MgIn2As2Se2S2 (#164) / r²SCAN+rVV10 / bulk modulus: 34 GPa
Mg3GaO (#221) / DFT-PBEsol / bulk modulus: 72 GPa
Ga2GeO5 (#12) / DFT-r2SCAN / bulk modulus: 137 GPa
Sc5Sb4Se (#87) / DFT-r2SCAN / bulk modulus: 73 GPa
OsIrGeAs3 (#6) / r²SCAN+rVV10 / bulk modulus: 178 GPa
YBiO3 (#129) / r²SCAN+rVV10 / bulk modulus: 67 GPa
BaWO4 (#14) / r²SCAN+U / bulk modulus: 65 GPa; vs lab value: BaWO4 (scheelite, I41/a): bulk modulus = 57 GPa (powder x-ray diffraction under pressure)
Mg3Al2C2S2 (#164) / r²SCAN+rVV10 / bulk modulus: 112 GPa
AuSbTe (#19) / r²SCAN+rVV10 / bulk modulus: 35 GPa
Li3In2GaTe6 (#122) / DFT-r2SCAN / bulk modulus: 27 GPa
TlInO2 (R-3m) / r²SCAN+rVV10 / bulk modulus: 111 GPa
Na3Li2Cu3Ti4O12 (#2) / r²SCAN+U / bulk modulus: 114 GPa
Ta2MoO6 (P42/mnm) / DFT-r2SCAN / bulk modulus: 236 GPa
Sc4SbSeI4 (#10) / DFT-r2SCAN / bulk modulus: 20 GPa
Li3Mg3Pd3Si2P (#44) / DFT-r2SCAN / bulk modulus: 92 GPa
NiPdS3 (#11) / r²SCAN+rVV10 / bulk modulus: 37 GPa
BaLaO2 (#141) / DFT-r2SCAN / bulk modulus: 100 GPa
TaNbN3 (#148) / DFT-r2SCAN / bulk modulus: 291 GPa
W3Re2C2N (#187) / DFT-PBEsol / bulk modulus: 402 GPa
CuPtTe2 (#164) / DFT-r2SCAN / bulk modulus: 100 GPa
Fe5CoB2 (Pmn21) / DFT-r2SCAN / bulk modulus: 206 GPa
K2Nd3Te2Se2S (R3m) / r²SCAN+rVV10 / bulk modulus: 42 GPa
Cu2NiTiO4 (#10) / r²SCAN+U / bulk modulus: 160 GPa
NbMo2Ge2 (P4/mbm) / DFT-r2SCAN / bulk modulus: 205 GPa
BeO (F-43m) / r²SCAN+rVV10 / bulk modulus: 228 GPa; vs lab value: BeO (P63mc): bulk modulus = 220.1 GPa (298 K, isothermal)
Al3NbO6 (P63/mmc) / r²SCAN+rVV10 / bulk modulus: 245 GPa
ZrO(SeO3) (Pnma) / DFT-r2SCAN / bulk modulus: 63 GPa
ZrNi2B2C (#139) / DFT-r2SCAN / bulk modulus: 234 GPa
Cs6ZnTl6Ge6 (#166) / DFT-r2SCAN / bulk modulus: 13 GPa
NaCaGaNF (#129) / DFT-r2SCAN / bulk modulus: 71 GPa
β′-AgCd / r²SCAN+rVV10 / bulk modulus: 96 GPa
Hf2N (P-3m1) / DFT-PBEsol / bulk modulus: 184 GPa